* Ba2TiO4 in Fmm2: DFT-HSE06 heat of formation -3.09 eV atom⁻¹ [measured: Ba2TiO4 (P21/c): formation enthalpy -2243 kJ/mol]
* (101̄0) trigonal Na₂PdC₂ surface in #164: DFT-r2SCAN γ_surf 0.35 J/m2
* rhombohedral Gd₁₂Mg₃Al₁₀Si₆O₄₈ in #148: DFT-r2SCAN bulk modulus B 162 GPa
* CuPdO2 in Pmmm: DFT-r2SCAN shear elastic modulus 37 GPa, Young's modulus of elasticity 103 GPa
* orthorhombic La₂Ni₂Ir in #64: DFT-r2SCAN volumetric mass density 9.87 g cm⁻³, signed distance to the hull of all other phases (positive above) 2 meV per atom, atomization energy per atom 5.35 eV atom⁻¹, DOS at E_F 0.50 per eV per atom
* monoclinic CsNaMnAs₂O₆ in #7: r²SCAN+U volumetric mass density 3.43 g cm⁻³, signed distance to the hull of all other phases (positive above) 103 meV per atom
* Sr32Ge7RuN32 in C2: r²SCANh heat of formation -0.72 eV atom⁻¹
* trigonal Ti₁₉GeS₃₆ in #164: DFT-r2SCAN mean atomic volume 19.9 Å^3/atom
* SrLa4O7 in C2/m: DFT-HSE06 total magnetic moment per atom 0.00 Bohr magnetons per atom
* 4Hc-TaSe2 in P63mc: r²SCAN+rVV10 E_exf per unit area 22.7 meV Å⁻²
* rhombohedral Lu₃ScO₆ in #148: DFT-HSE06 theoretical band gap E_g 5.92 eV
* tetragonal Ti₄WC₄ in #87, face: (0 0 1): DFT-r2SCAN contribution of {001} to the surface area of the equilibrium crystal shape (ECS) 34 %